Computed values

[GGA-PBEsol] Fe4CoGa2 (space group R-3m): mean density of states in a window of roughly ±0.2 eV centred on E_F = 0.804 states/eV per atom, spin polarization near the Fermi level = -19.55 %, arithmetic mean of the Voigt and Reuss shear moduli = 84.03 GPa, E_VRH = 216.1 GPa, C11 = 311.9 GPa, C12 = 94.16 GPa
[r²SCAN] Sm2Fe2O3Se2 (space group I4/mmm), (100) surface, 3.9 Å film: WF = 4.74 eV
[GLLB-SC] HgHI (space group P1): m_e* = 0.44 m₀
[r²SCAN] InGa2AlO6 (space group C2/c) (remark: doubtful): direction-averaged hole mass m_h (harmonic mean) = 2.159 m₀
[HSE] Au5Ag2In6Sb2 (space group P1): mean density of states in a window of roughly ±0.4 eV centred on E_F = 0.271 states/eV per atom
[GGA-PBEsol] SrPdMnGe2 (1 0 0) (space group I-4m2), 6.4 Å slab: WF = 3.68 eV
[LDA] TiVMoCo (1 1 0) (space group F-43m), 10.5 Å slab: WF = 4.78 eV
[r²SCAN] AgCuIn2Bi2 (1 1 0) (space group F222), 7.2 Å slab: WF = 4.20 eV
[r²SCAN] MgCd4O5 (1 0 0) (space group I-4), 15.7 Å slab: theoretical min. direct gap = 0.256 eV
[SOGGA] TmCo2Ge2 (1 0 0) (space group I4/mmm), 3.9 Å slab: theoretical E_g = 0.00 eV
[r²SCAN+rVV10] Ti2Fe3Ge2 (space group R3m), point defect Pt(Fe) (site 2 of 3), substituted fraction x = 1/12 (remark: doubtful): mean density of states in a window of roughly ±0.4 eV centred on E_F = 0.547 states/eV per atom, spin polarization near the Fermi level = -35.09 %, total magnetization of the cell = 5.721 μ_B, largest local spin magnetic moment μ_spin = 2.026 μ_B
[LDA] Ta4Te5S3 (space group Pm) (remark: doubtful: it includes the strain energy of another functional's geometry): formation energy referenced to the R3m phases of TaS2 and TaTe2 = -0.420 meV/atom
[r²SCAN] Ga3N2P (space group R3): cell parameter a = 5.909 Å, cell length c = 16.79 Å
[PET-OMAD-S (machine-learned potential)] HfTe (space group P4/nmm) (remark: doubtful: it includes the strain energy of another functional's geometry): E_f = -0.79 eV atom⁻¹
[r²SCAN] CsMnVCl6 (space group P312), neutral point defect O(i), 27 atoms per supercell (remark: doubtful): mean density of states in a window of roughly ±0.4 eV centred on E_F = 0.452 states/eV per atom, total magnetization of the cell = 21 μ_B
[HISS] tin monosulfide (1 0 0) (space group I4/m), 5.5 Å slab: VBM depth below vacuum = 5.52 eV; vs experiment: SnS (orthorhombic (GeS-type, Pnma)): ionisation energy = 4.87 eV ((100) face, XPS secondary cut-off)
[HSE] Mg2YAs2, (11-20) film, about 11 Å thick (on the ordered crystal's own axes), with In for the outermost Mg: WF = 3.57 eV
[GGA-PBEsol] In2S2Se (space group R-3m), nanosheet, 1 ML (remark: doubtful: it includes the strain energy of another functional's geometry): E_f = -0.53 eV atom⁻¹
[r²SCAN] Fe4Pt4Ni5 (space group I4/m): net spin moment = 1.38 μ_B/atom
[GGA-PBEsol] Hf2V3Rh (space group R-3m), point defect Y(Hf), substituted fraction x = 1/8 (remark: doubtful: the average over energy may be far from the value at the Fermi level itself, and can even change the other way): mean density of states in a window of roughly ±0.4 eV centred on E_F = 1.006 states/eV per atom
[HSE12] Ti5TaIr2 (space group P-4m2), point defect Ru(Ir), substituted fraction x = 1/8: mean density of states in a window of roughly ±0.4 eV centred on E_F = 0.581 states/eV per atom
[HSE06@PBE] pyrite-type magnesium ditelluride (1 1 0), 12.4 Å slab: VBM depth below vacuum = 5.25 eV
[HSE] vanadium aluminum carbide MAX phase, point defect Mo(Al), substituted fraction x = 1/8 (remark: doubtful: it includes the strain energy of another functional's geometry): substitution energy E_sub = 1.11 eV
[GGA-PBEsol] ScAuAg (space group P4/mmm): lowest ω_opt(Γ) (< 0 if imaginary) = 73.54 1/cm